MgSnO3 in R3c
functional: GGA-PBEsol
theoretical band gap Eg: 2.4 eV
lab value: MgSnO3 (phase not stated): optical gap 3.38 eV (film, direct allowed, spray-deposited from 1:1 Mg:Sn solution, annealed at 500 C, Tauc plot)

Ag3PS4 in I-42m
functional: HSE
theoretical band gap Eg: 2.1 eV
lab value: Ag3PS4 (Pmn21): band gap 2.43 eV (powder, diffuse reflectance)

LiCaAs in Pnma
functional: HSE
theoretical band gap Eg: 1.9 eV

Ta6Mo5Fe in Immm
functional: r²SCAN
theoretical band gap Eg: 0.0 eV

Sn5Se6 in C2/m
functional: HSE
theoretical band gap Eg: 0.0 eV

orthorhombic MgGeN2 in Pna2_1
functional: r²SCAN
theoretical band gap Eg: 3.3 eV
lab value: MgGeN2 (Pna21): band gap 4.28 eV (film, optical transmittance)

BI3 in P6_3/m
functional: HSE
theoretical band gap Eg: 3.5 eV

Zn3Te2Se in Cc
functional: G0W0 with spin-orbit coupling
theoretical band gap Eg: 2.3 eV

Y(NO3)3 in R3
functional: HSE
theoretical band gap Eg: 5.8 eV

ScInS3 in Cmc21
functional: r2SCANh
theoretical band gap Eg: 2.8 eV

Ga8SbAs7 in F-43m
functional: HSE06 with spin-orbit coupling
theoretical band gap Eg: 0.8 eV

ZrTi2S in Cmcm
functional: r²SCAN
theoretical band gap Eg: 0.0 eV

Ag2HgSiTe4 in I-4
functional: r²SCAN
theoretical band gap Eg: 0.7 eV

Ga2GeS in I-42d
functional: r²SCAN
theoretical band gap Eg: 1.2 eV

MgSnN2 in Pmc2_1
functional: HSE
theoretical band gap Eg: 2.1 eV
lab value: MgSnN2 (alloy, Fm-3m): band gap 2.3 eV

Sc4TiNi5 in P4/mmm
functional: r²SCAN
theoretical band gap Eg: 0.0 eV